| Compound | Space group | Case | Functional | Remark | Result | experiment |
|---|---|---|---|---|---|---|
| Zr2TiN3 | P21/m | - | PW91 | doubtful: it includes the strain energy of another functional's geometry | formation energy per atom -1.74 eV/atom | - |
| B1 YSe | - | pressure: 2 GPa | GGA-PBEsol | - | cell parameter a 5.650 angstrom; density 6.181 g/cm³; avg. NN distance r_NN 2.825 angstrom; minimum distance from Se to its nearest neighbors 2.825 angstrom; longest Se bond length in the first coordination shell 2.825 angstrom; (V − V_0)/V_0 -2.167 % | YSe (rock-salt, Fm-3m) at ambient pressure: a = 5.703 Å |
| HgZnSe2 | P3m1 | at 1.5 GPa | r2SCAN0 | - | calculated minimum direct energy gap 1.241 eV | - |
| Rb2NiTe2 | Immm | +2% uniaxial strain along [010] | GGA-PBE | without LO-TO splitting | maximum zone-center phonon frequency (no LO-TO splitting) 228 cm⁻¹ | - |
| alpha-Sn | - | - | r²SCAN | - | bulk modulus B_0 43 GPa | bulk modulus 42.6 GPa (α (diamond cubic)) |
| Al3BN4 | No. 8 | - | GGA-PBE | - | calculated minimum direct energy gap 3.822 eV | - |
| alpha-Pt2Si | - | (001) plane strained biaxially by -0.5% | GGA-PBE | - | V/N 15.8 Å³/atom | unstrained Pt2Si (I4/mmm): volume 15.49 Å³/atom (diffraction) |
| Ti2CSn MAX phase | - | - | GGA-PBEsol | - | density 6.465 g/cm³; avg. NN distance r_NN 2.325 angstrom; cell parameter a 3.139 angstrom; lattice parameter c 13.64 angstrom; mean C-site bond distance (CN = 6) 2.122 angstrom | density 6.36 g/cm³ (211 MAX phase, theoretical density from lattice parameters), a = 3.16, c = 13.68 Å |
| GaSc5N6 | No. 187 | uniaxial strain ε = +3% along [0001] | HSE06 | - | calculated minimum direct energy gap 2.286 eV | - |
| InN | - | uniaxial strain ε = +3% along [0001] | PET-OMat-S (machine-learned potential) | - | elastic strain energy 7.382 meV per atom; longitudinal stress in uniaxial tension (+) or compression (−) 5.175 GPa | - |
| wurtzite ZnS | - | (0001) plane strained biaxially by +2% | GGA-PBE | - | V/N 20.8 Å³/atom | unstrained ZnS (P63mc): volume 19.81 Å³/atom (diffraction) |
| trigonal Te | - | - | GGA-PBEsol | without LO-TO splitting | maximum zone-center phonon frequency (no LO-TO splitting) 124 cm⁻¹ | highest zone-centre phonon 142 cm⁻¹ (Raman) |
| HfTiV2O8 | C222 | -0.5% biaxial strain in the (010) plane | CHGNet 0.3.0 (machine-learned potential) | - | V/N 12.2 Å³/atom | - |
| PbSi3C | C2/m | at 2 GPa | rev-vdW-DF2 | - | calculated band gap E_g 0.00 eV | - |
| In2GaAlSb4 | No. 8 | - | PET-OMat-S (machine-learned potential) | - | formation energy per atom -0.12 eV/atom | - |
| TaS2 | - | 2D slab | rev-vdW-DF2 | - | work function Φ 5.24 eV | - |
| Ga4InN5 | R-3m | -0.5% biaxial strain in the (0001) plane | GGA-PBEsol | - | V/N 9.9 Å³/atom | - |
| NbS2 | - | 2D slab, uniaxial ΔL/L_0 = +1.5% along the in-plane direction orthogonal to a shortest lattice vector | GGA-PBE | - | work function Φ 6.10 eV | - |
| SrNb3C6 | R3m | - | MACE-MPA-0 (machine-learned potential) | - | softest optical mode frequency at q = 0 (negative if unstable) 96.15 cm⁻¹ | - |
| LaLuTaNbO8 | No. 3 | (010) plane strained biaxially by +2% | AM05 | - | average electron effective mass 2.51 mₑ | - |
| BiCoO2S | No. 25 | pressure: 1.5 GPa | rev-vdW-DF2 | - | longest Bi bond length in the first coordination shell 2.869 angstrom; (V − V_0)/V_0 -2.349 % | - |
| K3As5O9 | No. 157 | - | GGA-PBEsol | - | static dielectric constant ε_0 9.0 | - |
| TaNbSe5 | No. 10 | - | HSE06@PBE | - | calculated band gap E_g 0.69 eV | - |
| Ni9Al2Ge | P4/mmm | - | GGA-PBEsol | doubtful | total magnetic moment per atom 0.13 μ_B/atom | - |